First-principles data

With r²SCAN+rVV10, we obtain for tetragonal Ag₂BaAs₂ [I4/mmm] a calculated band gap of 0.0 eV. Calculations on ZnGaON [Pmn21] with r²SCAN+rVV10 yield a calculated band gap of 1.6 eV. With DD-RSH-CAM with spin-orbit coupling, we obtain for LiMgSb [Pnma] a calculated band gap of 1.2 eV. With HSE06, we obtain for trigonal HgAsO₃ [P3̄1m] a calculated band gap of 2.5 eV. Calculations on rhombohedral LuSI [R3̄m] with HSE06 yield a calculated band gap of 3.3 eV. With r²SCAN+rVV10, we obtain for monoclinic HgTl₂Br₄ [P2₁] a calculated band gap of 2.5 eV. Calculations on anti-K2NiF4-type Bi₂Ba₄O with r2SCAN yield a calculated band gap of 0.9 eV. With r2SCAN, we obtain for KSc(SO4)2 [C2/m] a calculated band gap of 5.0 eV. Calculations on Na2TlTaSe4 [I-42m] with DD-RSH-CAM with spin-orbit coupling yield a calculated band gap of 2.8 eV. With HSE06, we obtain for Ba10N5Br4Cl [R-3m] a calculated band gap of 1.9 eV. With r²SCAN+rVV10, we obtain for tetragonal InZn₂N₂F [I4̄m2] a calculated band gap of 0.8 eV. With r2SCAN, we obtain for tetragonal TcPaBN [P4/nmm] a calculated band gap of 0.0 eV. With r2SCAN, we obtain for tetragonal K₃GeF₇ [P4/mbm] a calculated band gap of 5.8 eV. Calculations on TlLaTe2 [R-3m] with HSE06 yield a calculated band gap of 1.3 eV. With DD-r²SCANH with spin-orbit coupling, we obtain for CaGeO3 perovskite [Pnma] a calculated band gap of 5.0 eV. With HSE06, we obtain for rhombohedral Cd₂LaSbO₆ [R3] a calculated band gap of 3.3 eV. With HSE06+D3, we obtain for HOF [P212121] a calculated band gap of 6.3 eV. With HSE06, we obtain for rhombohedral RhSr₂SbO₆ [R3̄] a calculated band gap of 2.0 eV. Calculations on monoclinic RbCsS₈ [C2] with r2SCAN yield a calculated band gap of 1.9 eV. With HSE06, we obtain for Sr4Re7O28Cl [P2] a calculated band gap of 4.0 eV. With HSE06, we obtain for scheelite-type ReNaO₄ a calculated band gap of 5.1 eV. Calculations on alpha-cristobalite SiO₂ with DD-r²SCANH yield a calculated band gap of 10.5 eV. As measured, SiO2 (quartz, P3121) has a band gap of 9.0 eV (approximate). Calculations on trigonal TiTl₂F₆ [P3̄m1] with HSE06 yield a calculated band gap of 4.9 eV. With HSE06, we obtain for CsIBr2 [R-3m] a calculated band gap of 2.7 eV. With HSE06, we obtain for monoclinic CaS₂C₂N₂ [Pm] a calculated band gap of 4.2 eV. With DD-r²SCANH with spin-orbit coupling, we obtain for Cd2PCl [I-42d] a calculated band gap of 2.4 eV. With HSE06, we obtain for β-GaS [P6₃/mmc] a calculated band gap of 2.3 eV. In experiments on it, the band gap is 2.5 eV. With HSE06, we obtain for MgMnBr6 [R-3] a calculated band gap of 0.7 eV. Calculations on AgSbCl6 [R-3] with HSE06 yield a calculated band gap of 2.1 eV. Calculations on orthorhombic AgSbSe₂ [Cmc2₁] with HSE06 yield a calculated band gap of 1.1 eV. When AgSbSe2 (Fm-3m) is measured, the band gap is 0.58 eV (298 K). Calculations on tetragonal Au₃Na₂KH₉ [I4/mmm] with HSE06 yield a calculated band gap of 1.2 eV. Calculations on CdTiO3 [Pnma] with HSE06 yield a calculated band gap of 3.7 eV. As measured, it has a band gap of 2.8 eV (powder, diffuse reflectance).